Simulation summary

orthorhombic PbHfO₃ (space group Pbam, no. 55)
functional: PBE0
calculated band gap: 4.58 eV
expt.: band gap 3.4 eV (perovskite, optical measurement)

galenobismutite (PbBi₂S₄)
functional: DFT-r2SCAN
calculated band gap: 1.26 eV

orthorhombic ZrSi₂ (space group Cmcm, no. 63)
functional: HSEsol
energy of formation: -0.76 eV per atom
expt.: formation enthalpy -162 kJ/mol

tolbachite (CuCl₂) (space group C2/m, no. 12)
functional: vdW-DF3-opt2
spin moment of Cu: 0.45 μB
expt.: ordered moment 0.5 μB (monoclinic layered, for Cu, 2 K, neutron powder diffraction)

orthorhombic Sr(OH)₂ (space group Pnma, no. 62)
functional: r²SCAN+rVV10
cohesive energy: 4.48 eV per atom

orthorhombic Ba₃P₃O₁₀Cl (space group Pca2₁, no. 29)
functional: DFT-r2SCAN
volume: 16.7 Å³ per atom
expt.: volume 16.64 Å³/atom (293 K, diffraction)

L12 Zr₃Al
functional: OFR2
isotropic shear modulus: 60.6 GPa
isotropic Young's modulus: 152 GPa
isotropic Poisson's ratio: 0.255
elastic constant C11: 156 GPa
elastic constant C12: 77.5 GPa
elastic constant C13: 77.5 GPa
expt.: Young's modulus 135 GPa (L1_2)

ZnSe, geometry optimized with r2SCAN
functional: PBE0
calculated least direct gap: 3.04 eV
expt.: band gap 2.6 eV (cubic)

wolframite-type FeWO₄
functional: PBE0
energy of formation: -2.02 eV per atom
expt.: formation enthalpy -276 kcal/mol (298 K)

2H-WSe2 (space group P63/mmc)
functional: HSE06+D3
remark: without LO-TO splitting
top optical phonon: 329 cm⁻¹
expt.: highest zone-centre phonon 310 cm⁻¹ (resonant Raman scattering)

Ce3Pd3Bi4 (space group I-43d)
functional: BLYP
spin moment of Ce: 0.74 μB

zinc-blende CuCl (space group F4̄3m, no. 216)
functional: PBE0
bulk modulus: 47 GPa
expt.: bulk modulus 38.1 GPa (powder, high-pressure neutron diffraction)

cubic UO₂
functional: rVV10
remark: in its own antiferromagnetic order
net moment: 0.00 μB per atom

orthorhombic YNiAl₂ (space group Cmcm, no. 63)
functional: DFT-r2SCAN
volume: 17.7 Å³ per atom

cotunnite-type SnCl₂
functional: DFT (LDA)
lattice constant a: 7.476 Å
lattice constant b: 4.286 Å
lattice constant c: 8.936 Å
expt.: a = 7.793, b = 4.43, c = 9.207 Å (diffraction, on the paper's own axes)

CuAs2O4 (space group P42/mbc)
functional: revPBE
remark: it relaxed far from the starting structure
volume: 23.9 Å³ per atom
expt.: volume 14.65 Å³/atom (diffraction)